[r2SCAN+SOC] Ca3STe2 (space group P63/mmc): theoretical smallest direct gap = 2.517 eV
[r²SCAN] SrLaAsS (space group R3m), (11-20) surface, 6.5 Å film: theoretical smallest direct gap = 0.643 eV
[HSEsol] ScAgTe2O8 (space group Cmmm), (010) surface, 3.6 Å film: theoretical smallest direct gap = 1.292 eV
[HISS] Co1 P1 S1 (space group Pmn2₁), (110) surface, 13.3 Å thick film: theoretical smallest direct gap = 1.510 eV
[GGA-PBEsol] Ga2 N3 Sc1 (space group Cmc2₁), (010) surface, 8.6 Å thick film: theoretical smallest direct gap = 1.903 eV
[r2SCAN+rVV10] 2H-BaNiO₃ (space group P6₃/mmc), (112̄0) surface, 8.4 Å thick film: theoretical smallest direct gap = 1.013 eV
[HISS] wolframite-type ZnMoO₄, (110) surface, 10.8 Å thick film: theoretical smallest direct gap = 4.827 eV [experiment: bulk ZnMoO4 (P2/c): band gap 3.17 eV (powder, diffuse reflectance)]
[GGA-PBEsol] Ga3Al2As4Sb (space group Cm), (010) surface, 8.2 Å film: theoretical smallest direct gap = 1.065 eV
[HISS+SOC] Al1 Bi1 Te3 (space group P2₁/m): theoretical smallest direct gap = 0.247 eV
[GGA-PBEsol] LaRhNP (space group P4/nmm), (100) surface, 3.9 Å film: theoretical smallest direct gap = 0.513 eV
[GW (G0W0 from r2SCAN)] Rb1 S1 Tl1 (space group C2/m): theoretical smallest direct gap = 2.594 eV
[r²SCAN] As2 Cs2 In2 S1, (110) thin film, film thickness ~12 Å, plane indexed on the ordered lattice, Rb replacing the outermost Cs atoms: theoretical smallest direct gap = 1.502 eV
[r²SCAN] Br6 Li1 Rb2 Rh1 (space group P3̄m1), (101̄0) surface, 12.6 Å thick film: theoretical smallest direct gap = 1.821 eV
[r²SCAN] K1 Te1 (space group P6₃/mmc), (112̄0) surface, 11.1 Å thick film: theoretical smallest direct gap = 1.096 eV
[HSE] Bi1 In1 O4 (space group Cmmm), (010) surface, 10.6 Å thick film: theoretical smallest direct gap = 1.377 eV
[N12] Be1 Hg3 S4 (space group I4̄2m), (100) surface, 14.0 Å thick film: theoretical smallest direct gap = 0.710 eV
[MS0] Ag2ZnSiO4 (space group I-4), (100) surface, 12.4 Å film: theoretical smallest direct gap = 0.887 eV
[r²SCAN] InAl2NAs2 (space group P3m1), (11-20) surface, 9.6 Å film: theoretical smallest direct gap = 0.904 eV
[HSE] O4 Pt1 Ru1 (space group P2₁/c) (remark: doubtful): theoretical smallest direct gap = 0.679 eV
[HSE] SrCuP (space group P-6m2), (11-20) surface, 6.1 Å film: theoretical smallest direct gap = 0.887 eV
[v2-sregTM] Na5Cl4Br (space group C2/m): theoretical smallest direct gap = 4.735 eV
[HSE] Ba6 Pt1 S5 (space group C2/m): theoretical smallest direct gap = 3.359 eV
[r²SCAN] corundum-type In2O3 (space group R-3c), (0001) surface, 7.3 Å film: theoretical smallest direct gap = 2.085 eV [experiment: bulk In2O3 (bixbyite, Ia-3): band gap 2.9 eV]
[HISS+SOC] Ba2SrB2O6 (space group C2/m), (100) surface, 8.5 Å film: theoretical smallest direct gap = 4.777 eV